formula & space group & system & theory & remark & theoretical energy band gap [eV] & expt. \\
\hline
MoSSe & P-6m2 & - & GFN1-xTB (tight binding) & doubtful: it relaxed to a cell whose proportions differ from the given one's by over 8% & 0.5 & MoSSe (P3m1): optical gap 1.68 eV (film, 1 layer, photoluminescence) \\
NbWS2Te2 & P-6m2 & +2.25% shear strain between [11-20] and [0001] & rev-vdW-DF2 & - & 0.0 & - \\
RuCo$_{3}$Si$_{4}$ & R3 & -1.5% biaxial strain in the (0001) plane & DFT (PBE) & - & 0.0 & - \\
half-Heusler YPtSb & - & +1% biaxial strain in the (001) plane & DFT (PBEsol) & - & 0.2 & unstrained YPtSb (F-43m): band gap 0.16 eV (high-temperature resistivity) \\
Ag2CuAl & C2/c & - & DFT (LDA) & - & 0.0 & - \\
M'-YTaO$_{4}$ & P2/c & +1.2% biaxial strain in the (010) plane & DFT (PBEsol) & - & 4.0 & YTaO4 (P2/c): optical gap 5.1 eV (at an unstated temperature, from absorption and luminescence, on a powder) \\
TeSe & P3$_{2}$21 & +1.6% biaxial strain in the (0001) plane & r²SCAN+rVV10 & - & 0.7 & unstrained Se0.5Te0.5 (alloy, P3121): optical gap 0.75 eV (approximate, nominal composition, optical absorption) \\
GeSi$_{2}$N$_{4}$ & R3m & - & DFT (LDA) & - & 2.5 & - \\
MoReS4 & - & sheet & PBE+SOC & - & 0.0 & - \\
TaWCr$_{2}$N$_{2}$ & P4mm & - & DFT (LDA) & doubtful & 0.0 & - \\
V$_{3}$TiS$_{4}$Se$_{4}$ & P-6m2 & - & PBE+D3(BJ) & - & 0.0 & - \\
ZrTaNb$_{2}$N$_{4}$ & Pmm2 & +2.4% biaxial strain in the (001) plane, other dimensions held & DFT (PBE) & - & 0.0 & - \\
Al3PAs2 & Imm2 & +1% uniaxial strain along [010] & PBE0@PBE & - & 2.7 & - \\
spinel FeCr$_{2}$S$_{4}$ & - & at 2 GPa & DFT (PBE) & - & 0.0 & - \\
ordered Hf$_{0.75}$Zr$_{0.25}$O$_{2}$ & P-4m2 & - & HSE06@PBE & - & 6.4 & - \\
Ru$_{3}$Cu & P-6m2 & - & DFT (PBE) & - & 0.0 & - \\
ordered Hg$_{0.5}$Zn$_{0.5}$S$_{0.5}$Te$_{0.5}$ & P3m1 & +1.5% biaxial strain in the (0001) plane & hybrid DFT (HSE06) & - & 0.6 & - \\
Zr2NbN3 & I4/mmm & +1% uniaxial strain along [001] & vdW-DF2 & - & 0.0 & - \\
GeSi2O6 & C222 & at 3 GPa & HSE06@PBE & - & 6.7 & - \\
CuNiSn2 & P-3m1 & - & revTPSS & - & 0.0 & - \\
ordered In$_{0.5}$Ga$_{0.5}$N & P3m1 & - & HSE06@PBE & - & 1.3 & In0.5Ga0.5N (alloy, wurtzite, P63mc): band gap 1.75 eV (film, 295 K, optical absorption) \\
ordered Hf$_{0.5}$Zr$_{0.5}$BiBr & - & sheet, +0.5% biaxial strain in its plane & DFT (PBE) & - & 0.0 & - \\
MgZn2O3 & P3m1 & P3m1 order with 17% unlike pairs & HSE06@PBE & - & 2.9 & MgZn2O3 (alloy, P63mc): band gap 3.99 eV (film, optical transmission) \\
LuNaSSe & I4$_{1}$md & +1.5% uniaxial strain along [110] & PBE0+D3(BJ)-ATM & - & 3.6 & - \\